Calculated properties

Crystal, Symmetry, Functional, Result, expt.
Sn2RhY2, C2/m, r2SCAN, average Bader volume per Y atom 17.1 Å^3; average Bader volume per Rh atom 25.8 Å^3; average Bader volume per Sn atom 30.2 Å^3, -
CoSnB2O6, R-3, r2SCAN+U, net magnetic moment μ 0.30 Bohr magnetons per atom, "saturation moment per atom 0.213 μB (powder, in a saturating field, 1.8 K, saturation magnetization in fields up to 14 T)"
ReBiO4, Cmcm, r2SCAN, E_form -1.58 eV per atom, -
Pt2PdLa4, C2/m, r2SCAN, first-neighbor distance r(Pd–Pt) 2.94 angstrom; first-neighbor distance r(La–Pt) 2.95 angstrom, -
CrCaO4, Cmcm, r2SCAN, elastic constant C44 35.7 GPa; elastic constant C55 8.3 GPa; elastic constant C66 19.6 GPa, -
TlLi2AsBr6, R-3, r2SCAN+rVV10, E_form -1.04 eV per atom, -
C3H9N9O2, P21, r2SCAN+rVV10, modulus of rigidity (G) 7.0 GPa; Young's modulus E 18.9 GPa; Poisson's ratio σ 0.35; mass per unit volume 1.71 g/cm^3; K 17.6 GPa; universal anisotropy factor A_U 6.5, -
Sn2Ni9Cr, P4/mmm, r2SCAN, resistivity–mean free path product along the worst axis 27.4 ×10⁻¹⁶ Ω m²; spin polarization of the current 6 %, -
ZnCuSe2, Cm, r2SCAN, resistivity–mean free path product along the worst axis 29.9 ×10⁻¹⁶ Ω m², -
Bi2HoLi3S6, C2/m, r2SCAN, effective mass of holes at 10° to the a-axis 0.23 m₀; hole effective mass at 10° from the normal to the ab plane 0.92 m₀; hole effective mass along the b axis 1.2 m₀, -
HfScSi2, Amm2, r2SCAN, wavelength of the dip in R(λ) 540 nm; R_min at the reflectivity dip 44 %, -
Cu2Pd9Hf, P4/mmm, r2SCAN, resistivity–mean free path product along the worst axis 14.3 ×10⁻¹⁶ Ω m², -